rVV10 gives W3MoS8 in Pmm2 a computed E_gap of 0.85 eV. When Mo0.25W0.75S2 (alloy, P63/mmc) is measured, the optical gap is 1.9 eV (1 layer, reflectance contrast at room temperature). HISS gives In3Ga2Al2As7 in I-4m2 a computed E_gap of 1.57 eV. B1WC predicts that AlGa3N4 in I-42m, No. 121 (-1.5% uniaxial strain along [001]) has a computed E_gap of 3.52 eV. Measurements on Al0.25Ga0.75N (alloy, amorphous) find an optical gap of 4.1 eV (film, from transmission cutoff near 300 nm, UV-visible transmission). rVV10 predicts that Cu2MgSn2 in C2/m, No. 12 has a computed E_gap of 0.00 eV. PBEsol+DMFT predicts that CLaSi2V2 in P4/mmm, No. 123 (on the lattice of LaMo2Si2C) has a computed E_gap of 0.00 eV. HISS predicts that Ag2FrRbSeTe in C2/m, No. 12 has a computed E_gap of 1.39 eV. DFT (LDA) predicts that BeMg3Te4 in Cm has a computed E_gap of 2.14 eV. hybrid DFT (HSE06) gives ClCsO6Ti in P312, No. 149 a computed E_gap of 2.84 eV. DFT-PBEsol predicts that Ba3SnN in Pm-3m has a computed E_gap of 0.00 eV. hybrid DFT (HSE06) gives CaS2Sr in P4/mmm, No. 123 (-1.5% biaxial strain in the (001) plane) a computed E_gap of 3.33 eV. DFT-PBEsol predicts that AsBiPSbTi4 in P2/m, No. 10 (+1.5% biaxial strain in the (001) plane) has a computed E_gap of 0.00 eV. DFT (r2SCAN) gives As2In7Sb5 in R3m, No. 160 (-1.5% uniaxial strain along [11-20]) a computed E_gap of 0.00 eV. DD-RSH-CAM+SOC gives Mg2CdSe2Te in Cmc21 a computed E_gap of 3.16 eV. PBE0+SOC predicts that MgSeO4 in I-4 (-1.5% biaxial strain in the (001) plane) has a computed E_gap of 7.05 eV. r2SCAN+SOC gives Au4GeMg2Zr in P4/mmm, No. 123 a computed E_gap of 0.00 eV. M06-2X gives CdO5SiSn in C2/c, No. 15 a computed E_gap of 7.57 eV. HSE12 predicts that MoSi2-type AlAu2 in I4/mmm, No. 139 (+0.5% biaxial strain in the (001) plane) has a computed E_gap of 0.00 eV. As measured, unstrained AlAu2 (phase not stated) has a band gap of 0 eV (metallic, no gap). HSE12s gives InAl6N7 in R3m a computed E_gap of 2.64 eV. optB88-vdW gives hexagonal CdTe (+1% uniaxial strain along [0001], other dimensions held) a computed E_gap of 0.42 eV. In the lab, CdTe (P63mc) shows a band gap of 1.47 eV (film, UV-Vis absorption). HSE06+D3(BJ) gives O5SeY2 in Aem2, No. 39 a computed E_gap of 4.72 eV. hybrid DFT (HSE06) gives Mg2ZrN2 in P-3m1 (-3% uniaxial strain along [0001], other dimensions held) a computed E_gap of 0.00 eV. MS-PBEl predicts that Al5CuRu4 in P-6m2, No. 187 has a computed E_gap of 0.00 eV. B3PW91 gives Cl6InNa2Sc in R3, No. 146 a computed E_gap of 4.30 eV. DSH predicts that Ac2H4S in R-3m, No. 166 has a computed E_gap of 4.10 eV. r2SCAN+D4 predicts that GaInLi2Se4 in I-4, No. 82 has a computed E_gap of 2.39 eV. hybrid DFT (HSE06) gives Li2Na2O4Sn in C2/m, No. 12 a computed E_gap of 3.87 eV. DFT (r2SCAN) predicts that Ag3FrRb2Sb2 in R-3m, No. 166 has a computed E_gap of 1.45 eV. PBEsol+DMFT predicts that FeLuO6Sr2 in Fm-3m, No. 225 (remark: not the ground state) has a computed E_gap of 2.00 eV. hybrid DFT (HSE06) predicts that Al2Ta3Zr in Fmm2, No. 42 has a computed E_gap of 0.00 eV. hybrid DFT (HSE06) predicts that AlMg2NbO6 in R3, No. 146 has a computed E_gap of 5.40 eV. B3LYP gives Al2InN4Sc in R3m, No. 160 (+1.5% biaxial strain in the (0001) plane) a computed E_gap of 3.15 eV. DFT-PBEsol gives F6InNaZr in P312, No. 149 (on the lattice of NaInTiF6) a computed E_gap of 4.06 eV.